DFT results

Formula	Symmetry	Case	Theory	Result	measured
CsK2O2Rh	I4/mmm	(001) in-plane biaxial strain of +2%	vdW-DF-cx	magnetization M 0.33 μB/atom	-
Cs4RbCuSb2	R-3m	-	B3LYP	computed Eg (direct) 1.915 eV	-
MoSe2	P21/m	-	r²SCAN+D3(BJ)	heat of formation -0.63 eV/atom	MoSe2 (P63/mmc): formation enthalpy -234.2 kJ/mol (powder, 298.15 K, fluorine-combustion calorimetry)
CdO	P63/mmc	-	r2SCAN	density of states within about 0.2 eV of the Fermi energy 0.152 states/eV per atom; average Fermi velocity 1.899 10⁵ m/s	-
AgNi2S4	P2/m	under an applied pressure of 6 GPa	HSE06	computed band gap 0.00 eV	-
TiCrIrZn	F-43m	spins up-up-down-down	AM05	magnetization M 0.00 μB/atom	-
CdGa2Ir2	P4/mbm	-	PET-MAD-S 1.6 (machine-learned potential)	average volume per atom 15.4 Å3/atom	-
AsBiGa4PSb	Pm	at the lattice parameters of In4PAsBiSb	r2SCAN	nearest-neighbor distance averaged over all atoms 2.675 angstrom; mean bond length between the Ga site and its 4 nearest neighbours 2.744 angstrom	-